First-principles data

MEAM (force field) run on NiCo (Pmmn, #59), (001) facet, 17.1 Å film finished: surface energy = 2.39 J/m2
vdW-DF-C09 run on α-SnO (P4/nmm), sheet, 4 layers finished: ionization energy = 4.14 eV; vs experiment: SnO (P4/nmm): ionisation energy = 4.65 eV (film, p-type, measured in air, photoelectron spectroscopy in air)
GGA-PBEsol run on Lu (P63/mmc), (0001) surface, 21.9 Å film (remark: doubtful: it includes the strain energy of another functional's geometry) finished: surface energy = 1.29 J/m2
GGA-PBE run on Hf2N2S (P63/mmc), (11-20) surface, 5.4 Å film finished: electron affinity = 4.88 eV
GGA-PBE run on ZrO2 (P42/nmc, #137), (100) facet, 8.9 Å film finished: theoretical smallest direct gap = 3.104 eV; vs experiment: ZrO2 (tetragonal, P42/nmc): smallest direct gap = 5.87 eV (film, nanostructure, 5 nm layers in Al2O3 nanolaminate, Al2O3 absorption subtracted, optical transmission and reflection)
PBE0@PBE run on ordered SnS1.5Se0.5 (Pmc21, #26), atomically thin sheet, 2 layers (remark: doubtful) finished: ionization energy = 6.98 eV
PBE+D3(BJ) run on Zr2HfS6 (C2/m, #12), atomically thin sheet, 1 layer finished: cleavage energy = 0.40 J/m2
SevenNet-l3i5+D3(BJ) (machine-learned potential) run on tetragonal BiOBr (P4/nmm, #129) finished: volume = 20.7 Å³/atom; vs experiment: volume = 20.64 Å³/atom (diffraction)